Calculated properties

Task: estimate the PET-OMat-S (machine-learned potential) result for CoRuNi2Ge4 (space group Pm, No. 6).
Answer: shear modulus (Hill average) 65.93 GPa and Young's modulus (Hill average) 172.5 GPa

Task: estimate the GFN1-xTB (tight binding) result for 3R-MoSSe (-1% strain applied along the [11-20] axis).
Answer: hole mass (harmonic mean over directions) 1.159 m_e, energy relative to the unstrained cell 0.749 meV/atom and uniaxial stress, positive in tension -1.323 GPa

Q: What does GGA-PBE give for Zr3CN2 (space group P-3m1) (-2% biaxial strain in the (0001) plane)?
A: The computed band gap is 0.0 eV.

Q: What does r²SCAN give for Sn2GeSi7 (space group Imm2) (+1.5% shear strain between [001] and [100]) (remark: doubtful: the gap is so narrow that the bands may be crossed or inverted)?
A: The computed smallest direct gap is 0.103 eV.

Q: What does GGA-PBEsol give for CaCl2 (space group Fm-3m, No. 225) (remark: without LO-TO splitting)?
A: The top optical phonon is 194 cm⁻¹.

Measurements on BaHgGeSe4 (Ama2) find a volume of 29.65 Å³/atom (153 K, diffraction).
Task: estimate the PET-MAD-S 1.6 (machine-learned potential) result for BaHgGeSe4 (space group Ama2, No. 40).
Answer: volume 31 Å³ per atom

Q: What does SevenNet-0 (machine-learned potential) give for TaWCo6 (space group P4/mmm, No. 123)?
A: The elastic constant C44 is 98.92 GPa.

Task: estimate the GGA-PBEsol result for HfNbN2 (space group P4/mmm).
Answer: density of states within about 0.2 eV of the Fermi level 0.416 states/eV per atom and mean Fermi velocity 8.845 10⁵ m/s